First-principles data

crystal & symmetry & case & method & remark & result & expt. \\
\hline
TaVO5 & P21/m & +3% biaxial strain in the (010) plane & PBEsol & - & calculated band gap 1.67 eV & - \\
Li4PdCdGa2 & R3m & - & PBE & - & formation energy -0.41 eV per atom & - \\
zinc-blende ZnTe & - & at 2 gigapascals & HSE06@PBE & - & calculated smallest direct gap 2.128 eV & ZnTe (F-43m) at ambient pressure: band gap = 2.39 eV (2 K) \\
SbBa3 & Fm-3m & - & PBE+D3(BJ) & - & density of states within about 0.2 eV of the Fermi level 1.526 states/eV per atom; mean Fermi velocity 3.131 10⁵ m/s & - \\
InGa2AlAs4 & Cm & under uniaxial strain of -0.75% in the [001] direction & PET-OMat-S (machine-learned potential) & - & volume 25.0 Å³ per atom & - \\
MgScGaO4 & R3m & ε_biax = +0.8% in the (0001) plane & PBEsol & - & calculated band gap 3.17 eV & - \\
1T-hafnium disulfide & - & ε_biax = +2.4% in the (0001) plane & PBE+D3(BJ) & - & volume 22.3 Å³ per atom & - \\
Cu3TaAs2I2 & Cm & - & PBE & - & density of states within about 0.4 eV of the Fermi level 0.303 states/eV per atom & - \\
CuAu-ordered InGaSb2 & - & - & PET-MAD-S 1.6+D3(BJ) (machine-learned potential) & - & shear modulus (Hill average) 23.87 GPa; Young's modulus (Hill average) 61.07 GPa; elastic constant C11 81.84 GPa; elastic constant C12 19.81 GPa; elastic constant C13 35.92 GPa; elastic constant C33 67.75 GPa & - \\
K2ClBr & C2/m & +2.25% shear strain between [100] and [010] & PBEsol & - & electron effective mass 0.40 electron masses & - \\
PbSi4C7 & P-6 & - & PBE+D3(BJ) & - & volume 13.5 Å³ per atom & - \\
ScTiN2 & P-3m1 & - & PBEsol & - & calculated band gap 0.00 eV & - \\
PtSSe & - & sheet, +1.2% biaxial strain in its plane & HSE06@PBE & - & calculated smallest direct gap 2.261 eV & - \\
CeCu3GaAl & P2/m & ε_biax = +2.4% in the (010) plane & LDA & - & longest distance from Al to its first shell of neighbours 2.664 Å; strain normal to the (010) plane -1.730 % & - \\
wurtzite GaN & P63mc & - & PBEsol & without LO-TO splitting & highest zone-center phonon 681 cm⁻¹ & highest zone-centre phonon = 692 cm⁻¹ (300 K, inelastic x-ray scattering) \\
RbK2Mn2F7 & I4/mmm & ε_biax = +1.5% in the (001) plane & vdW-DF & not the ground state & magnetic moment 0.83 μB per atom & - \\